Computed values

Crystal	Symmetry	Theory	Remark	Formation energy from the elements [eV per atom]	experiment
CuSbS2	R3m	AM05	doubtful: it includes the strain energy of another functional's geometry	0.01	CuSbS2 (Pnma): formation enthalpy = -126.9 kJ/mol (powder, 298 K, EMF with a Cu+ solid electrolyte)
A-type La2O3	-	PBE+D3(BJ)	-	-3.49	formation enthalpy = -1793.7 kJ/mol (A-type, 298 K)
Al4N3Sb	P3m1	PET-MAD-S 1.6 (machine-learned potential)	doubtful: it includes the strain energy of another functional's geometry	-0.76	-
Nb4Zr2C3	C2/m	r²SCAN	-	-0.62	-
Na2TeCl3Br3	R3m	PET-OMAD-S+D3(BJ) (machine-learned potential)	-	-1.11	-
ordered Sn0.25Si0.75O2	P3m1	revTPSS	doubtful: it includes the strain energy of another functional's geometry	-2.34	-
In3Al2As4Sb	Cm	PET-OMAD-S (machine-learned potential)	-	-0.23	-
TiMo	R-3m	LAK	-	0.23	-
Hf3Co3GeSi2	P-6	rVV10	-	-0.67	-
In7GaP6As2	Pm	DFT-LDA	-	-0.22	-
CaPdCoAs2	I-4m2	MACE-MPA-0 (machine-learned potential)	-	-0.60	-
Ce3HfO8	P4/mmm	MACE-MPA-0 (machine-learned potential)	-	-3.60	-